First-principles data

AuSb8 [P-3m1], wavelength: 633, thickness: 10; PBEsol, from the optical spectrum; plasma frequency of the Drude term 4.23 eV
Hg2Cs3F7 [I4/mmm]; r2SCAN+rVV10; average volume per atom 20.5 A^3/atom
Rh2S3 [P21/m], temperature: 300; Boltzmann equation in PET-MAD, on a structure that the potential relaxed and DFT didn't; direction-averaged lattice thermal conductivity at room temperature from the phonon BTE with a machine-learning interatomic potential 5.87 W m⁻¹ K⁻¹; largest eigenvalue of the κ_l tensor at room temperature (MLIP + BTE) 10.48 W m⁻¹ K⁻¹; phonon thermal conductivity κ_ph in the direction where it is lowest, from the Boltzmann equation with an ML potential at room temperature 2.54 W m⁻¹ K⁻¹; κ_ph anisotropy ratio (max/min, 300 K, MLFF + BTE) 4.13; MLIP-BTE average κ_lat at room temperature with no isotope scattering 5.89 W m⁻¹ K⁻¹; mode-averaged relative phonon linewidth ⟨Γ/ω⟩ (MLFF + BTE, 300 K) 1.4 %
Cu2CsICl2 [P2_1/m]; DFT-HSE06; calculated VBM–CBM gap 3.59 eV
Sr2KNF2 [P-3m1]; r2SCAN+rVV10; magnetization M 0.00 μB per atom
chalcopyrite BeSiN2 [I-42d]; DFT-r2SCAN; average volume per atom 8.3 A^3/atom [experimental value: BeSiN2 (Pna21): volume 8.36 Å³/atom (diffraction)]
TaO3CN [C2]; r2SCAN+rVV10; average volume per atom 14.6 A^3/atom
LaZnPO [P3m1]; DFT-r2SCAN; formation energy from the elements -2.00 eV per atom
NaCuHfSe3 [Cmcm]; DFT-HSE06; average volume per atom 22.1 A^3/atom [experimental value: NaCuHfSe3 (Pnma): volume 22.00 Å³/atom (diffraction)]
SrZn2 [Imma]; DFT-r2SCAN; D_calc 5.16 g/cm3; signed distance to the hull of all other phases (positive above) -19 meV atom⁻¹; electronic density of states at the Fermi level N(E_F) 0.54 per eV per atom
Li3IBr2 [Cmc2_1]; DFT-r2SCAN (remark: without LO-TO splitting); highest Γ-point phonon frequency 339 cm-1
paraelectric SbSI; DFT-r2SCAN; conduction-band effective mass 0.39 m0
Os2ScSi2 [I4/mmm]; r2SCAN+rVV10; D_calc 10.15 g/cm3; signed distance to the hull of all other phases (positive above) 39 meV atom⁻¹; cohesive energy per atom 6.85 eV per atom; electronic density of states at the Fermi level N(E_F) 0.57 per eV per atom
PtLiSi4 [I4/mcm]; DFT-r2SCAN; D_calc 6.07 g/cm3; cohesive energy per atom 4.46 eV per atom; electronic density of states at the Fermi level N(E_F) 0.367 per eV per atom
CuPt2Li [Pmm2]; DFT-PBEsol; formation energy from the elements -0.36 eV per atom
TiRbF5 [C2/m]; DFT-r2SCAN; average volume per atom 15.5 A^3/atom